Calculations on VOF3 (space group P21/c, No. 14) with PBE+D3(BJ) yield a calculated minimum vertical band gap of 3.338 eV.
Calculations on AlInO3 (space group R3c) (-4.5% uniaxial strain along [11-20]) with HSE06@PBE yield a calculated minimum vertical band gap of 4.315 eV.
Calculations on chalcopyrite ZnSiAs2 (biaxially strained by -2% in the (001) plane) with PBE0@PBE yield a calculated minimum vertical band gap of 2.553 eV. When unstrained ZnSiAs2 (chalcopyrite, I-42d) is measured, the smallest direct gap is 2.13 eV (298 K).
Calculations on ordered BaHf0.5Zr0.5O3 (space group P4/mmm, No. 123) with HSE06@PBE yield a calculated minimum vertical band gap of 5.271 eV.
Calculations on γ-CuI (space group F-43m) with B3LYP yield a calculated minimum vertical band gap of 3.075 eV. In experiments on it, the band gap is 2.95 eV.
Calculations on Li2TaSbO6 (space group R3) with DFT-PBE yield a calculated minimum vertical band gap of 3.739 eV.
With HSE06@PBE, we obtain for Ge2Si (space group C2/m, No. 12) a calculated minimum vertical band gap of 1.365 eV.
Calculations on Sb4SeTe5 (space group P1) (+3% biaxial strain in the (100) plane, other dimensions held) with HSE06@PBE yield a calculated minimum vertical band gap of 0.526 eV.
Calculations on ordered Zr0.5Ti0.5S2 (space group P-4m2, No. 115) with PBE0 yield a calculated minimum vertical band gap of 1.917 eV.
Calculations on Mg5SSe3Te (space group Imm2) with DFT (r2SCAN) yield a calculated minimum vertical band gap of 2.616 eV.
With DFT-PBEsol, we obtain for α-Si3N4 (space group P31c, No. 159) (biaxially strained by -1.6% in the (0001) plane) a calculated minimum vertical band gap of 4.916 eV. Experimentally, unstrained Si3N4 (P31c) has an optical gap of 5.6 eV (powder, diffuse reflectance edge).
Calculations on 2H-MoTe2 (space group P63/mmc, No. 194) (biaxially strained by -2% in the (0001) plane) with r2SCAN+rVV10 yield a calculated minimum vertical band gap of 1.178 eV. As measured, unstrained MoTe2 (P63/mmc) has a smallest direct gap of 1.06 eV (spectroscopic ellipsometry).
Calculations on high quartz (SiO2) with PBE+D3 yield a calculated minimum vertical band gap of 5.743 eV. Experimentally, SiO2 (P42/mnm) has an optical gap of 8.75 eV (single crystal, 290 K, optical absorption threshold).
Calculations on SnSe (space group P4/nmm, No. 129) with rev-vdW-DF2 (remark: doubtful: the gap is so narrow that the bands may be crossed or inverted) yield a calculated minimum vertical band gap of 0.376 eV. Experimentally, SnSe (Pnma) has a smallest direct gap of 1.3 eV.
With hybrid DFT (HSE06), we obtain for Sc2O3 (space group P6/mmm, No. 191) a calculated minimum vertical band gap of 3.467 eV. Experiment gives Sc2O3 (Ia-3) a band gap of 6.0 eV (approximate).
Calculations on ordered Ge0.1Si0.9 (space group I-4, No. 82) with HSE06@PBE yield a calculated minimum vertical band gap of 1.848 eV.
Calculations on ordered W0.25Mo0.75S2 (space group P-6m2, No. 187) (biaxially strained by -1% in the (0001) plane) with GFN1-xTB (tight binding) (remark: doubtful: it relaxed to a cell whose proportions differ from the given one's by over 8%) yield a calculated minimum vertical band gap of 0.996 eV.
With GW (G0W0@PBE), we obtain for GeO (space group P4/nmm, No. 129) (external pressure of 1.5 GPa) a calculated minimum vertical band gap of 2.461 eV.
Calculations on ordered Ga0.5Al0.5N (space group P3m1, No. 156) with DFT (r2SCAN) yield a calculated minimum vertical band gap of 3.390 eV.
With HSEsol, we obtain for ordered Al0.5In0.5N (space group P3m1, No. 156) a calculated minimum vertical band gap of 1.926 eV. When Al0.5In0.5N (alloy, wurtzite, P63mc) is measured, the optical gap is 2.56 eV (film, sputtered on sapphire, degenerate n-type 10^20-10^21 cm-3, Burstein-Moss shifted).
Calculations on Cd7ZnSe8 (space group P3m1) with DFT-PBEsol yield a calculated minimum vertical band gap of 0.531 eV.
Calculations on forsterite (Mg2SiO4) (space group Pnma) with HSE06@PBE yield a calculated minimum vertical band gap of 6.726 eV. In the lab, it shows a band gap of 8.8 eV (forsterite, olivine, approximate).
Calculations on ordered SrHf0.5Zr0.5O3 (space group P4/mmm, No. 123) with DFT-PBEsol yield a calculated minimum vertical band gap of 3.721 eV.
With DFT-PBEsol, we obtain for ordered GaP0.2As0.8 (space group R3m, No. 160) (biaxially strained by +0.5% in the (0001) plane) a calculated minimum vertical band gap of 0.580 eV. Experiment gives GaP0.2As0.8 (alloy, F-43m) a band gap of 1.67 eV (polycrystal, 1e+17 carriers per cm³, 300 K, direct, electroreflectance).
Calculations on GaB2As3 (space group P3m1, No. 156) (with the lattice vectors of AlB2As3) with DFT (r2SCAN) yield a calculated minimum vertical band gap of 0.807 eV.
With GLLB-SC, we obtain for akimotoite (MgSiO3) (external pressure of 2.5 GPa) a calculated minimum vertical band gap of 10.19 eV. Measurements on MgSiO3 (enstatite, Pbca) at ambient pressure find a band gap of 8.8 eV (300 K, normal-incidence specular reflectance).
With HSE06@PBE, we obtain for RbNaHI (space group P4mm) (+2% uniaxial strain along [001], other dimensions held) a calculated minimum vertical band gap of 4.582 eV.
Calculations on Dion–Jacobson layered perovskite CsLaNb2O7 (-1% axial strain in the [100] direction) with HSE06@PBE yield a calculated minimum vertical band gap of 3.755 eV.
Calculations on Bi3SbTe6 (space group R3m) (+0.5% biaxial strain in the (001) plane) with PBE+D3(BJ) yield a calculated minimum vertical band gap of 0.146 eV.
Calculations on GeBi4Te7 (space group P-3m1) (-0.5% biaxial strain in the (0001) plane) with rev-vdW-DF2 yield a calculated minimum vertical band gap of 0.427 eV. Experimentally, unstrained GeBi4Te7 (P-3m1) has a band gap of 0.22 eV (0 K).
Calculations on ScBN2 (space group R3m) with rSCAN yield a calculated minimum vertical band gap of 2.951 eV.
With HSE06@PBE, we obtain for YNbO4 (space group P-4m2, No. 115) (external pressure of 5 GPa) a calculated minimum vertical band gap of 4.161 eV. Experimentally, YNbO4 (monoclinic fergusonite, C2/c) at ambient pressure has a band gap of 4.56 eV (powder, 300 K, diffuse reflectance).